crystal  symmetry  system  theory  remark  result  experimental value
L12 Pt3Cu  -  -  DFT (PBE)  doubtful  density of states within about 0.2 eV of the Fermi level 0.868 states/eV per atom  -
NaZnSb  P4/nmm  at 1 GPa  PBE+SOC  -  density of states within about 0.2 eV of the Fermi level 0.091 states/eV per atom  -
In  I4/mmm  +2% uniaxial strain along [100]  DFT (PBEsol)  -  density of states within about 0.2 eV of the Fermi level 0.444 states/eV per atom; mean Fermi velocity 15.02 10⁵ m/s; Drude plasma energy (mean over directions) 10.78 eV; resistivity times mean free path, ρλ (mean over directions) 6.847 10⁻¹⁶ Ω m²; uniaxial stress, positive in tension 0.131 GPa  unstrained In (I4/mmm): plasma energy 10.9 eV (unrestricted Drude plus two-Lorentz fit)
Nb2ZrC  P63/mmc, no. 194  on the lattice of Nb2InC  DFT (PBEsol)  -  density of states within about 0.2 eV of the Fermi level 0.988 states/eV per atom  -
TiNbCu2  Pmmm, no. 47  on the lattice of TiMoCu2  r2SCAN meta-GGA  -  density of states within about 0.2 eV of the Fermi level 0.819 states/eV per atom; mean Fermi velocity 4.181 10⁵ m/s; Drude plasma energy (mean over directions) 6.303 eV; resistivity times mean free path, ρλ (mean over directions) 6.813 10⁻¹⁶ Ω m²  -
B2 RuAl  Pm-3m  -  r2SCAN meta-GGA  -  density of states within about 0.2 eV of the Fermi level 0.758 states/eV per atom; mean Fermi velocity 5.803 10⁵ m/s; Drude plasma energy (mean over directions) 8.045 eV; resistivity times mean free path, ρλ (mean over directions) 5.527 10⁻¹⁶ Ω m²  -
rock-salt tantalum(IV) carbide  -  +0.5% biaxial strain in the (001) plane  DFT (PBEsol)  -  density of states within about 0.2 eV of the Fermi level 0.316 states/eV per atom; mean Fermi velocity 9.531 10⁵ m/s; Drude plasma energy (mean over directions) 8.258 eV; Drude plasma energy (in the basal plane) 8.266 eV; Drude plasma energy (along c) 8.242 eV; resistivity times mean free path, ρλ (mean over directions) 6.954 10⁻¹⁶ Ω m²  unstrained TaC (Fm-3m): plasma energy 7.9 eV (fit to optical phase data)
fluorite-type lanthanum dihydride  -  +3% biaxial strain in the (001) plane, other dimensions held  PBE+SOC  -  density of states within about 0.2 eV of the Fermi level 0.338 states/eV per atom; mean Fermi velocity 4.840 10⁵ m/s  -
MoCo2Al  P4/mmm, no. 123  on the lattice of NbCo2Al  DFT-LDA  -  density of states within about 0.2 eV of the Fermi level 0.559 states/eV per atom; mean Fermi velocity 3.502 10⁵ m/s  -
osmium (Os)  P63/mmc, no. 194  +2.25% shear strain between [0001] and [1-100]  DFT-LDA  -  density of states within about 0.2 eV of the Fermi level 0.593 states/eV per atom; mean Fermi velocity 8.017 10⁵ m/s; Drude plasma energy (mean over directions) 8.640 eV; resistivity times mean free path, ρλ (mean over directions) 5.422 10⁻¹⁶ Ω m²  -
Nb2Si2CN  P4mm, no. 99  -  DFT (PBEsol)  -  density of states within about 0.2 eV of the Fermi level 0.328 states/eV per atom; shear modulus (Hill average) 134.8 GPa; Young's modulus (Hill average) 340.6 GPa; elastic constant C11 410.6 GPa; elastic constant C12 171.9 GPa; elastic constant C13 165.7 GPa  -
D022 titanium trialuminide  -  +1.6% uniaxial strain along [001]  r2SCAN meta-GGA  -  density of states within about 0.2 eV of the Fermi level 0.385 states/eV per atom; mean Fermi velocity 5.235 10⁵ m/s; Drude plasma energy (mean over directions) 4.461 eV; Drude plasma energy (in the basal plane) 4.625 eV; Drude plasma energy (along c) 4.116 eV; resistivity times mean free path, ρλ (mean over directions) 14.55 10⁻¹⁶ Ω m²  -
rhodium(IV) oxide (RhO2)  P42/mnm, no. 136  -  DFT (PBE)  -  density of states within about 0.2 eV of the Fermi level 0.653 states/eV per atom  -
MgBNi3  Pm-3m  -  revTPSS  -  density of states within about 0.2 eV of the Fermi level 0.747 states/eV per atom  -
fluorite-type platinum dialuminide  Fm-3m, no. 225  at 4.5 GPa  DFT (PBEsol)  -  density of states within about 0.2 eV of the Fermi level 0.384 states/eV per atom; mean Fermi velocity 10.01 10⁵ m/s; Drude plasma energy (mean over directions) 8.089 eV; resistivity times mean free path, ρλ (mean over directions) 8.042 10⁻¹⁶ Ω m²  -
CrB-type vanadium monoboride  -  -  DFT (PBEsol)  -  density of states within about 0.2 eV of the Fermi level 0.298 states/eV per atom; mean Fermi velocity 3.920 10⁵ m/s; Drude plasma energy (mean over directions) 4.148 eV; resistivity times mean free path, ρλ (mean over directions) 12.96 10⁻¹⁶ Ω m²  -
B2 RuGa  Pm-3m  at 1.5 GPa  DFT (PBE)  -  density of states within about 0.2 eV of the Fermi level 0.950 states/eV per atom; mean Fermi velocity 4.578 10⁵ m/s  -
HfZr2N3  P-3m1, no. 164  -  DFT (PBE)  -  density of states within about 0.2 eV of the Fermi level 0.305 states/eV per atom  -
WMoN2  P-6m2, no. 187  -  DFT (PBEsol)  -  density of states within about 0.2 eV of the Fermi level 0.425 states/eV per atom  -
IrO2  P42/mnm  at 6 GPa  DFT (PBE)  -  density of states within about 0.2 eV of the Fermi level 0.498 states/eV per atom  -
γ-molybdenum monocarbide  P-6m2, no. 187  at 10 GPa  DFT (PBEsol)  -  density of states within about 0.2 eV of the Fermi level 0.202 states/eV per atom; mean Fermi velocity 5.901 10⁵ m/s; shear modulus (Hill average) 273.0 GPa; Young's modulus (Hill average) 671.7 GPa; elastic constant C11 709.6 GPa; elastic constant C12 262.8 GPa  -
Na2PbO2  I4/mmm  -  DFT (PBE)  -  density of states within about 0.2 eV of the Fermi level 0.335 states/eV per atom  -
VFe2In  Fm-3m  on the lattice of VFe2Al  DFT (PBEsol)  doubtful: the average over energy may be far from the value at the Fermi level itself, and can even change the other way  density of states within about 0.2 eV of the Fermi level 0.327 states/eV per atom  -
TaVMoC2  R3m, no. 160  -  DFT (PBE)  -  density of states within about 0.2 eV of the Fermi level 0.656 states/eV per atom  -
HfRuPtSi2  I-4m2, no. 119  -  r2SCAN meta-GGA  -  density of states within about 0.2 eV of the Fermi level 0.329 states/eV per atom  -
hexagonal WC  P-6m2  -  DFT (PBE)  -  density of states within about 0.2 eV of the Fermi level 0.144 states/eV per atom; Drude plasma energy (mean over directions) 3.115 eV; Drude plasma energy (in the basal plane) 3.135 eV; Drude plasma energy (along c) 3.074 eV; resistivity times mean free path, ρλ (mean over directions) 27.04 10⁻¹⁶ Ω m²; resistivity times mean free path, ρλ (in the basal plane) 25.74 10⁻¹⁶ Ω m²  -
WMoC  I41md, no. 109  -  optB88-vdW  -  density of states within about 0.2 eV of the Fermi level 0.407 states/eV per atom  -
SrAl4  I4/mmm, no. 139  on the lattice of SrGa4  r2SCAN+D3(BJ)  -  density of states within about 0.2 eV of the Fermi level 0.238 states/eV per atom  -
alpha-titanium  -  -0.8% biaxial strain in the (0001) plane  r2SCAN meta-GGA  -  density of states within about 0.2 eV of the Fermi level 0.896 states/eV per atom; mean Fermi velocity 3.138 10⁵ m/s; Drude plasma energy (mean over directions) 3.877 eV; Drude plasma energy (in the basal plane) 3.769 eV; Drude plasma energy (along c) 4.083 eV; resistivity times mean free path, ρλ (mean over directions) 12.18 10⁻¹⁶ Ω m²  unstrained Ti (P63/mmc): plasma energy 2.52 eV (Drude fit by eye to infrared optical constants)
AlB2-type zirconium boride  -  -  PBEsol+SOC  -  density of states within about 0.2 eV of the Fermi level 0.105 states/eV per atom  -
AlB2-type hafnium diboride  P6/mmm, no. 191  +3% shear strain between [1-100] and [11-20]  DFT-LDA  -  density of states within about 0.2 eV of the Fermi level 0.097 states/eV per atom; energy relative to the unstrained cell 7.700 meV/atom; shear stress 8.653 GPa  -
CuAl3  Cmmm, no. 65  -  DFT-LDA  -  density of states within about 0.2 eV of the Fermi level 0.346 states/eV per atom; mean Fermi velocity 10.45 10⁵ m/s  -